## Ga2Al2BP5 in R3m, No. 160
DD-RSH-CAM+SOC results
computed band gap E_g: 1.66 eV

## W2Nb2CN in P3m1, No. 156
DFT-PBEsol results
electronic density of states near the Fermi level (within about 0.2 eV): 0.487 states/eV per atom
Voigt–Reuss–Hill shear modulus: 140.8 GPa
Young's modulus (Voigt–Reuss–Hill average): 362.3 GPa
C11: 478.9 GPa
C12: 146.9 GPa
C13: 203.8 GPa

## ordered GaP0.4As0.6 in I-4m2, No. 119, using the In5P2As3 cell parameters
PBE0 results
computed minimum vertical band gap: 0.436 eV
measured: unstrained GaP0.4As0.6 (alloy, F-43m): band gap 1.91 eV (300 K)

## sodium beryllium antimonide (NaBeSb) in P6_3/mmc, No. 194
MACE-MPA-0 (machine-learned potential) results
volume: 23.6 Å³/atom
measured: volume 23.10 Å³/atom (diffraction)

## ordered GaP0.2Sb0.8 in R3m, No. 160
DFT-PBEsol results
C33: 114.3 GPa
C44: 29.58 GPa
Voigt-Reuss-Hill Poisson ratio ν_VRH: 0.257
calculated Vickers hardness (empirical relation): 4.891 GPa
longitudinal sound velocity v_l (polycrystalline): 4.292 km/s
transverse elastic wave velocity in the polycrystal: 2.456 km/s

## Y-Cu-Ga compound YCuGa5 in P4/mmm, No. 123
DFT (LDA) results
ΔH_f: -0.38 eV per atom

## Zn-Au-Cu compound Zn2AuCu in P4/mmm, No. 123
DFT-r2SCAN results
ρ: 11.56 g/cm^3
average nearest-neighbor distance ⟨d_NN⟩: 2.600 Å
cell parameter a: 3.102 Å
cell parameter along the c axis: 5.843 Å
average distance from the Zn site to its 12 nearest neighbors: 2.755 Å

## Yb4AgPt3Sb4 in P-43m
PET-OMat-S (machine-learned potential) results
volume: 23.8 Å³/atom

## SrGe2 (strontium digermanide) in I4_1/amd, No. 141
DFT-HSE06 results
remark: doubtful: it includes the strain energy of another functional's geometry
ΔH_f: -0.45 eV per atom

## Ge2BiAsTe5 in Cm, No. 8
LAK results
remark: doubtful: it includes the strain energy of another functional's geometry
ΔH_f: 0.08 eV per atom

## Al4N3P in P3m1, No. 156
DFT-r2SCAN results
volume: 12.5 Å³/atom

## 27R-silicon carbide in R3m, No. 160, uniaxial strain ∥ [0001]: -1%
Tersoff (force field) results
strain-induced change in total energy: 1.735 meV per atom
uniaxial stress (+ tensile, − compressive): -5.388 GPa

## potassium copper phosphide (KCu4P3) in R-3m, No. 166
PET-OMat-S (machine-learned potential) results
ΔH_f: -0.12 eV per atom

## ordered RbSbS0.5Te1.5 in P1, No. 1
PET-OMAD-S (machine-learned potential) results
ΔH_f: -0.52 eV per atom

## L21 TiRu2Ge, under +5.4% shear between [110] and [001]
PET-MAD-S 1.6 (machine-learned potential) results
strain-induced change in total energy: 13.04 meV per atom
τ: 5.616 GPa

## Rb3BAs2 in C2/c
DFT-HSE06 results
computed minimum vertical band gap: 2.381 eV

## Ti-Nb compound TiNb2 in Cmmm, No. 65
PET-OMat-S (machine-learned potential) results
volume: 17.9 Å³/atom

## ordered LiBeP0.5Sb0.5 in P4mm, No. 99, using the Li2Be2PAs cell parameters
M06-2X results
computed minimum vertical band gap: 3.304 eV

## LaRhIn5 in P4/mmm
DFT (LDA) results
ΔH_f: -0.53 eV per atom

## ordered ZrS1.25Te0.75 in P3m1, No. 156
r2SCAN+D3(BJ) results
C33: 35.14 GPa
C44: 7.37 GPa
Voigt-Reuss-Hill Poisson ratio ν_VRH: 0.256

## 3R-MoSSe in R3m
GW (G₀W₀@HSE06) results
remark: doubtful: the step to a band edge, which was taken from another method's bands, may not hold here
computed band gap E_g: 1.39 eV
measured: MoSSe (P3m1): optical gap 1.68 eV (film, 1 layer, photoluminescence)

## Al2NP in R3m, No. 160, biaxial ε_∥ = -2.4%, (0001) plane
r2SCAN+D3(BJ) results
strain-induced change in total energy: 14.90 meV per atom
average of the two in-plane principal stresses (tension taken as positive): -6.492 GPa

## Ti-Pt-Cu compound TiPtCu4 in F-43m, No. 216
PET-MAD-S 1.6 (machine-learned potential) results
frequency of the lowest Γ-point optical mode (negative values denote imaginary frequencies): 85.96 cm^-1

## Cu2Sn2As3Sb in C2
DFT-PBEsol results
average distance from the Cu site to its 4 nearest neighbors: 2.381 Å